First-principles data

Task: estimate the r²SCAN result for orthorhombic Ga2 Mo1 O6 (Cmc2₁).
Answer: average volume per atom 14.1 Å3/atom

Task: estimate the r2SCANh result for rhombohedral Ba3 O9 Sm4 (R3).
Answer: average volume per atom 18.1 Å3/atom

Q: What does HSE give for cristobalite-type BAsO₄?
A: The calculated lowest direct bandgap is 7.28 eV.

Q: What does r²SCAN give for triclinic Ge3 Mo1 N4 (P1̄)?
A: The net spin moment is 0.00 Bohr magnetons per atom.

Task: estimate the r²SCAN result for rhombohedral Mg1 N4 W2 (R3̄m).
Answer: net spin moment 0.00 Bohr magnetons per atom

Task: estimate the r2SCAN+U result for monoclinic Co4 La15 Li4 O32 Sr1 (C2).
Answer: formation energy per atom -3.14 eV/atom

Q: What does r²SCAN give for tetragonal Be2 Co2 Cu2 Ga1 Mn1 (P4/mmm)?
A: The bulk modulus B is 148 GPa.

Q: What does derived from diffusion Monte Carlo on cohesion (with LDA's fixed nodes) and from the RPA on formation and cohesion (on r2SCAN's orbitals) give for monoclinic B3 C2 Mg1 N1 (C2/c)?
A: The RPA underestimation of the cohesive energy is 0.38 eV/atom.

Task: estimate the r²SCAN result for the (109) surface of Hf5Zn4 (I4/mmm).
Answer: electron work function 4.30 eV

Q: What does r²SCAN give for perovskite CaSnO₃?
A: The modulus of rigidity is 89 GPa and the modulus of elasticity is 227 GPa.
In the lab, it shows a shear modulus of 88 GPa (powder, ultrasonic interferometry).

Q: What does r²SCAN give for hexagonal Ba1 H6 Mn1 Ru1 (P6₃mc)?
A: The maximum altermagnetic spin splitting is 0.04 eV, the mean altermagnetic band splitting is 0.004 eV and the energy of the lowest non-altermagnetic order relative to the lowest altermagnetic order is 1.7 meV per magnetic atom.

Task: estimate the r²SCAN result for tetragonal Al2 In1 Mn1 (P4/nmm).
Answer: average volume per atom 17.4 Å3/atom

Task: estimate the r2SCAN+rVV10 result for Hg3As4O12Cl2 (P-1).
Answer: density ρ 6.17 g/cm3 and cohesive energy E_c 3.56 eV/atom

Task: estimate the r²SCAN result for orthorhombic C2 Mo2 Ta1 (Cmcm).
Answer: net spin moment 0.00 Bohr magnetons per atom

Q: What does the learned potential PET-MAD, at its own relaxed structure and not DFT's give for h-W₂N₃?
A: The mean atomic volume of the MLFF-optimized structure is 11.85 Å3/atom, the E_f (MLIP energies, MLIP-relaxed geometries) is -0.186 eV/atom and the energy relative to competing phases from a machine-learning potential at its own optimized geometries is 303 meV atom⁻¹.

Task: estimate the r²SCAN result for tetragonal Fe8 Ge8 La1 Th3 (P4/mmm).
Answer: formation energy per atom -0.43 eV/atom

Task: estimate the r2SCAN+U result for CuFe2O2F4 (P42/mnm).
Answer: average volume per atom 10.9 Å3/atom

Q: What does r²SCAN give for triclinic Na3 Os2 Sb5 (P1)?
A: The formation energy per atom is -0.01 eV/atom.

Q: What does r²SCAN give for trigonal Cu5 Pd4 (P3̄m1) (spin-unpolarized)?
A: The formation energy per atom is -0.10 eV/atom.

Task: estimate the r2SCAN+U result for rhombohedral Cs2 Fe2 Hf1 O11 P2 (R32).
Answer: net spin moment 0.00 Bohr magnetons per atom

Task: estimate the r²SCAN result for trigonal In5 Si2 (P3̄m1).
Answer: density ρ 5.90 g/cm3, cohesive energy E_c 3.04 eV/atom and total density of states (TDOS) at E_F 0.28 per eV per atom

Task: estimate the rev-vdW-DF2 result for CuSnCl3 (R-3c).
Answer: formation energy per atom -0.89 eV/atom

Task: estimate the r²SCAN result for rhombohedral Cu2 O3 Ru1 (R3̄m).
Answer: formation energy per atom -0.64 eV/atom

Task: estimate the r2SCAN+rVV10 result for hexagonal Ni1 Sn1 Te3 (P6₃/mmc).
Answer: average volume per atom 27.8 Å3/atom